Computed values

| Crystal | Symmetry | Functional | Result | expt. |
|---|---|---|---|---|
| NaCaYCdF8 | No. 119 | DFT-r2SCAN | G 38 GPa; elastic modulus 100 GPa | - |
| D024 TiPd3 | P63/mmc | DFT-r2SCAN | formation enthalpy -0.7 eV atom⁻¹ | formation enthalpy -260 kJ/mol |